Simulation summary

We ran MACE-MPA-0 (machine-learned potential) on barium aluminum niobate (space group P4/mmm) and found that its enthalpy of formation is -2.96 eV/atom.
We ran MACE-MPA-0+D3(BJ) (machine-learned potential) on CsRbK2S2 (space group P4mm) and found that its mean atomic volume is 34.0 Å^3/atom.
We ran LDA on Mg2Rh (space group C2/m) and found that its mean atomic volume is 16.3 Å^3/atom.
When dizirconium carbide (space group R-3m) is calculated with r²SCAN, the C13 is 56.14 GPa, the C33 is 208.3 GPa, the C44 is 38.52 GPa, the Poisson's ratio (Voigt–Reuss–Hill average) is 0.276, the aggregate compressional wave velocity VP is 5.825 km s⁻¹ and the polycrystalline transverse sound velocity is 3.240 km s⁻¹.
We ran r²SCAN on BaGa3Si (space group I4mm) and found that its mean atomic volume is 21.9 Å^3/atom.
When ordered Ca3Mg0.5Cd1.5In0.5Ga0.5 (space group I4mm) is calculated with LDA, the DOS within ~0.4 eV of EF is 0.596 states/eV per atom.
When B2S3 (space group Cmc21) (+0.5% uniaxial strain along [100]) is calculated with PBEsol, the E(ε) − E(0) is 0.176 meV atom⁻¹ and the stress along the uniaxial loading direction (positive for tension) is 0.813 GPa.
We ran r²SCAN on RuIr (space group Pmma) and found that its theoretical density is 17.59 g/cm3, its mean NN distance is 2.667 Å, its lattice parameter a is 4.320 Å, its unit-cell parameter b is 2.717 Å, its c lattice constant is 4.717 Å and its mean Ir-site bond distance (CN = 12) is 2.696 Å.
When SbTe3 (space group P4/mmm) is calculated with N12, the mean atomic volume is 30.8 Å^3/atom.
When orthorhombic zinc germanium dinitride is calculated with HSE06, the calculated energy gap is 3.29 eV. As measured, it has a band gap of 3.2 eV (powder, diffuse reflectance at room temperature).
We ran r²SCAN on ordered Ga0.25Al0.75P0.25As0.75 (space group Amm2) (+3% biaxial strain in the (001) plane) and found that its mean atomic volume is 22.9 Å^3/atom.
When TaNiGa (space group F-43m) (+2% biaxial strain in the (001) plane) is calculated with TPSS, the mean atomic volume is 15.8 Å^3/atom.
We ran LDA on Ga2AlP2N (space group I-4m2) (remark: doubtful: it includes the strain energy of another functional's geometry) and found that its enthalpy of formation is -0.45 eV/atom.
When Co2Pt8ZnCd (space group I4/mmm) (at 10 GPa) is calculated with r²SCAN, the mean atomic volume is 14.1 Å^3/atom.
We ran HSE06 on VWCN (space group P3m1) (+1.6% uniaxial strain along [11-20], other dimensions held) and found that its calculated energy gap is 0.00 eV.
We ran DD-RSH-CAM on Pb2CdO2Cl2 (space group C2/m) and found that its calculated energy gap is 4.15 eV.
We ran PET-OMAD-S (machine-learned potential) on NbO-type tungsten mononitride and found that its aggregate compressional wave velocity VP is 6.587 km s⁻¹, its polycrystalline transverse sound velocity is 3.758 km s⁻¹ and its Debye temperature from elastic wave velocities is 552.3 K.
We ran HISS on AgCaSbO4 (space group I-4) (remark: doubtful: it relaxed to a cell whose proportions differ from the given one's by over 8%) and found that its calculated energy gap is 3.81 eV.
We ran r²SCAN on ScBiV2O8 (space group I-4m2) and found that its directionally averaged hole effective mass (harmonic mean) is 1.139 m₀, its isotropic shear modulus μ (Hill approximation) is 47.43 GPa, its E_VRH is 127.8 GPa, its frequency of the highest optical mode at Γ in the computed cell is 912.9 cm-1, its BiVO4–ScVO4 mixing energy (I41/amd endmembers as reference) is 34.40 meV atom⁻¹ and its Poisson's ratio (Voigt–Reuss–Hill average) is 0.347.
We ran r2SCANh on ordered Sc0.75In0.25N (space group I4/mmm) and found that its calculated minimum direct band gap is 1.740 eV.
When Ti6PdSn (space group Pm-3) is calculated with rVV10, the DOS within ~0.2 eV of EF is 1.219 states/eV per atom.
We ran rVV10 on WMo2STe2Se3 (space group Cm) and found that its enthalpy of formation is -0.46 eV/atom.
We ran WC on Ga5BP6 (space group Pmm2) (on the lattice of Ga5BAs6) and found that its calculated energy gap is 0.98 eV.
When NaAgF2 (space group P63/mmc) is calculated with evGW0@r2SCAN, the calculated energy gap is 4.73 eV.
When Be4Se3S (space group Amm2) is calculated with DD-r2SCANH, the calculated energy gap is 4.29 eV.
When V6CoSe2 (space group P-62m) (on the lattice of Ti6CoSe2) is calculated with r²SCAN (remark: doubtful), the mean NN distance is 2.554 Å and the mean radius of the first coordination shell around the vanadium site is 2.820 Å.
When K2AgCuTe2 (space group P-6m2) is calculated with r²SCAN, the calculated energy gap is 0.83 eV.
When PdCuSbO (space group P4/nmm) (on the lattice of PdCuAsO) is calculated with r²SCAN, the mean NN distance is 2.289 Å and the mean Sb-site bond distance (CN = 5) is 2.629 Å.
We ran PET-OMat-S (machine-learned potential) on CaZnPb2As4 (space group I-4) and found that its minimum optical phonon frequency ω_min at the Γ point (imaginary modes negative) is 34.30 cm-1.
When ordered TiS1.25Te0.75 (space group P3m1) is calculated with r2SCAN+D3(BJ), the C33 is 41.68 GPa, the C44 is 7.79 GPa and the Poisson's ratio (Voigt–Reuss–Hill average) is 0.269.
When FrCsAt2 (space group P4/mmm) (+1.6% biaxial strain in the (001) plane, other dimensions held) is calculated with SCAN0, the calculated energy gap is 4.43 eV.
We ran SOGGA on RaCaSe2 (space group R-3m) and found that its effective mass of electrons is 0.39 m₀.